{"compound": "2H-tungsten ditelluride", "method": "rVV10", "V/N [Å³ per atom]": 26.8}
{"compound": "RuPt", "space_group": "P6̄m2", "system": "pressurized to 8 GPa", "method": "r2SCAN", "V/N [Å³ per atom]": 14.1}
{"compound": "Fe₆PtAu", "space_group": "P4/mmm", "method": "MACE-MPA-0 (machine-learned potential)", "V/N [Å³ per atom]": 13.3}
{"compound": "Sn", "space_group": "Fm-3m", "system": "+1.2% uniaxial strain along [111]", "measured": "unstrained Sn (I41/amd): volume 27.06 Å³/atom (298 K, diffraction)", "method": "LDA", "remark": "doubtful: the k-mesh, or the interpolation on it, may be too coarse", "V/N [Å³ per atom]": 25.9}
{"compound": "rock-salt sodium fluoride", "space_group": "Fm3̄m", "measured": "volume 12.49 Å³/atom (341 K, diffraction)", "method": "LDA", "V/N [Å³ per atom]": 11.2}
{"compound": "CsK2MnF6", "space_group": "I4/mmm", "method": "PBE+U", "V/N [Å³ per atom]": 21.1}
{"compound": "NbWCo₄", "space_group": "P6̄m2", "method": "PBEsol", "V/N [Å³ per atom]": 11.9}
{"compound": "Sr₃Rh₂S₇", "space_group": "I4/mmm", "method": "PET-OMat-S (machine-learned potential)", "V/N [Å³ per atom]": 21.8}
{"compound": "Ga2AsN", "space_group": "Cm", "method": "PBEsol", "V/N [Å³ per atom]": 16.1}
{"compound": "ordered HgSe₀.₄Te₀.₆", "space_group": "I4̄m2", "method": "Stillinger-Weber (force field)", "V/N [Å³ per atom]": 31.4}
{"compound": "ordered Au₃CrO₄Br₀.₅Cl₀.₅", "space_group": "P4mm", "method": "LDA", "V/N [Å³ per atom]": 17.0}
{"compound": "Cd2AsCl", "space_group": "P3m1", "system": "at 3 GPa", "method": "r²SCAN+D3(BJ)", "V/N [Å³ per atom]": 25.1}